We ran PET-OMat-S (machine-learned potential) on FePt3 (space group P4/mmm) (remark: not the ground state) and found that its formation energy per atom is -0.17 eV per atom. Experimentally, FePt3 (Pm-3m) has a formation enthalpy of -82.6 kJ/mol (give or take 0.024).
When CdMgPbS4Sn (space group I-4) is calculated with PET-OMat-S (machine-learned potential), the formation energy per atom is -0.61 eV per atom.
When GaSe8Ti3V (space group R3m) is calculated with r²SCAN (remark: doubtful: it includes the strain energy of another functional's geometry), the formation energy per atom is -1.17 eV per atom.
We ran HSE on CO2 (space group P4_2/mnm) (remark: doubtful: it includes the strain energy of another functional's geometry) and found that its formation energy per atom is -1.33 eV per atom.
When Bi2CsHg4Li (space group P3m1) is calculated with r²SCAN, the formation energy per atom is -0.20 eV per atom.
When Cu2HgIn2Se5 (space group Cm) is calculated with r2SCAN+D3(BJ)-ATM (remark: doubtful: it includes the strain energy of another functional's geometry), the formation energy per atom is -0.48 eV per atom.
When BCaRu2Si2 (space group P4/mmm) is calculated with RPA@r2SCAN, the formation energy per atom is -0.48 eV per atom.
When AlMo5Ni6 (space group Immm) is calculated with TM (remark: doubtful: it includes the strain energy of another functional's geometry), the formation energy per atom is -0.04 eV per atom.
We ran WC on CoFe2Pt3 (space group Pmm2) (remark: doubtful: it includes the strain energy of another functional's geometry) and found that its formation energy per atom is -0.09 eV per atom.
When Al5CoFe4 (space group P4/mmm) is calculated with N12, the formation energy per atom is -0.54 eV per atom.
We ran LDA on Mg4SeSTe2 (space group Ama2) (remark: doubtful: it includes the strain energy of another functional's geometry) and found that its formation energy per atom is -1.08 eV per atom.
We ran HSE on Al3Co2W3 (space group P-62m) and found that its formation energy per atom is 0.24 eV per atom.
When MgS2Sn (space group I-42d) is calculated with GGA-PBEsol, the formation energy per atom is -0.73 eV per atom.
We ran TM on C12H32N2O9 (space group C2) (remark: doubtful: it includes the strain energy of another functional's geometry) and found that its formation energy per atom is -0.44 eV per atom.
When CaLa3Pd2Si2 (space group P1) is calculated with SevenNet-l3i5 (machine-learned potential), the formation energy per atom is -0.76 eV per atom.
When Cl6MgSn2 (space group C2/m) is calculated with HSE (remark: doubtful: it includes the strain energy of another functional's geometry), the formation energy per atom is -1.30 eV per atom.
We ran LDA on CSiTiW (space group R3m) (remark: doubtful: it includes the strain energy of another functional's geometry) and found that its formation energy per atom is -0.41 eV per atom.
When Ca2O3Zn (space group P-3m1) is calculated with GGA-PBEsol, the formation energy per atom is -2.47 eV per atom.
When LuO4P (space group I4_1/a) is calculated with GGA-PBEsol, the formation energy per atom is -3.03 eV per atom. In the lab, LuO4P (I41/amd) shows a formation enthalpy of -1956 kJ/mol (powder, 298.15 K, oxide-melt solution calorimetry).
When Sr2CuGe (space group R3m) is calculated with GGA-PBEsol, the formation energy per atom is -0.37 eV per atom.
We ran GGA-PBEsol on LaMnP2Ru (space group F222) and found that its formation energy per atom is -1.04 eV per atom.
We ran LDA on Al4BPSb4 (space group R3m) (remark: doubtful: it includes the strain energy of another functional's geometry) and found that its formation energy per atom is -0.01 eV per atom.
We ran PET-OMAD-S (machine-learned potential) on In5Bi3S3 (space group Pmm2) and found that its formation energy per atom is -0.14 eV per atom.
When Zr2N2Te (space group Immm) is calculated with LDA (remark: doubtful: it includes the strain energy of another functional's geometry), the formation energy per atom is -1.63 eV per atom.
We ran PET-OMat-S (machine-learned potential) on AgAl5BaNi (space group Imm2) and found that its formation energy per atom is -0.31 eV per atom.
When Na2TlScCl6 (space group P4/mmm) is calculated with PET-OMAD-S (machine-learned potential), the formation energy per atom is -1.51 eV per atom.
When OPdS2Sr (space group Cmcm) is calculated with HSE (remark: doubtful: it includes the strain energy of another functional's geometry), the formation energy per atom is -1.02 eV per atom.
When C3OV4 (space group R-3m) is calculated with r²SCAN, the formation energy per atom is -0.96 eV per atom.
When BeCd2SSe2 (space group Imm2) is calculated with r²SCAN, the formation energy per atom is -0.77 eV per atom.
When SnTe2 (space group Pnnm) is calculated with r²SCAN (remark: doubtful: it includes the strain energy of another functional's geometry), the formation energy per atom is -0.07 eV per atom.
We ran BEEF-vdW on Cs2LaO6Ru (space group Fm-3m) and found that its formation energy per atom is -1.75 eV per atom.
We ran r2SCAN+rVV10 on B2Ge2H12N2 (space group P2_1/c) and found that its formation energy per atom is -0.15 eV per atom.